First-principles data

## C6H8Cl6Cu2N4 (P-1), ε_biax = -0.8% in the (001) plane
HSE06+D3(BJ) results
remark: not the ground state
calculated energy band gap: 2.50 eV

## PtPd3Fe4 (I4/mmm), spins antiparallel between neighbouring (100) planes
r²SCAN results
remark: doubtful: it includes the strain energy of another functional's geometry
relative energy vs. the run started from ferromagnetic order: 335.4 meV per Fe atom

## Mn2AlB2 MAB phase (Cmmm), ε_biax = +2.4% in the (001) plane
r²SCAN results
D(E) averaged from about 0.2 eV below to about 0.2 eV above E_F: 0.367 states/eV per atom
spin polarization near the Fermi level: 33.27 %
maximum atom-resolved spin moment: 0.615 Bohr magnetons
total energy per atom referenced to zero strain: 17.37 meV atom⁻¹
average in-plane normal stress (+ tensile, − compressive): 11.99 GPa
measured: unstrained Mn2AlB2 (Cmmm): ordered moment 0.71 μB (for Mn, at 1.6 K, by neutron diffraction)

## Mn2FePtNi8 (Cm), ε_biax = -0.8% in the (100) plane
PET-OMat-S (machine-learned potential) results
cell volume per atom: 11.6 A^3/atom

## FeCo2Ni9 (P4/mmm), under 4 GPa pressure
MACE-MPA-0 (machine-learned potential) results
cell volume per atom: 10.8 A^3/atom

## Dy2Si2O7 (C2/m)
r²SCAN results
cell volume per atom: 13.1 A^3/atom
measured: Dy2Si2O7 (P-1): volume 12.03 Å³/atom (293 K, diffraction)

## BaAu2Ge (P6_3/mmc)
SevenNet-l3i5 (machine-learned potential) results
bulk modulus K: 56 GPa

## C4H9Cl2F3O3PTeSb (P2_1/c)
rVV10 results
frequency of the lowest Γ-point optical mode (negative values denote imaginary frequencies): 26.46 cm^-1

## Ta2NbB6 (R-3m)
rev-vdW-DF2 results
D(E) averaged from about 0.2 eV below to about 0.2 eV above E_F: 0.337 states/eV per atom

## CoRu2Ag (P4/mmm)
PBEsol results
cell volume per atom: 13.3 A^3/atom

## TaTiSe4 (P2/m)
LDA results
D(E) averaged from about 0.2 eV below to about 0.2 eV above E_F: 0.481 states/eV per atom

## PuIr2Si2 (P4/nmm), +1.5% uniaxial strain along [110]
r²SCAN results
remark: not the ground state
D(E) averaged from about 0.2 eV below to about 0.2 eV above E_F: 0.735 states/eV per atom
spin polarization near the Fermi level: 34.64 %
maximum atom-resolved spin moment: 4.834 Bohr magnetons
total energy per atom referenced to zero strain: 2.298 meV atom⁻¹
σ_uniaxial (tensile > 0): 2.765 GPa

## NbSn2S5Se (P3m1)
r2SCAN+rVV10 results
lattice constant a: 3.592 angstrom
cell parameter along the c axis: 17.93 angstrom
ρ_calc: 4.721 g/cc
mean nearest-neighbour (NN) spacing: 2.552 angstrom
smallest first-neighbour distance of sulfur: 2.508 angstrom
maximum first-shell bond length around sulfur: 2.555 angstrom

## LiYbGa (P-6m2)
SCAN results
D(E) averaged from about 0.2 eV below to about 0.2 eV above E_F: 0.630 states/eV per atom

## layered perovskite La2Ti2O7 (P2_1)
r²SCAN results
remark: without LO-TO splitting
ω_max(Γ): 796 cm^-1

## Pd2Co3Ni2 (R3m)
SevenNet-0 (machine-learned potential) results
frequency of the lowest Γ-point optical mode (negative values denote imaginary frequencies): 42.12 cm^-1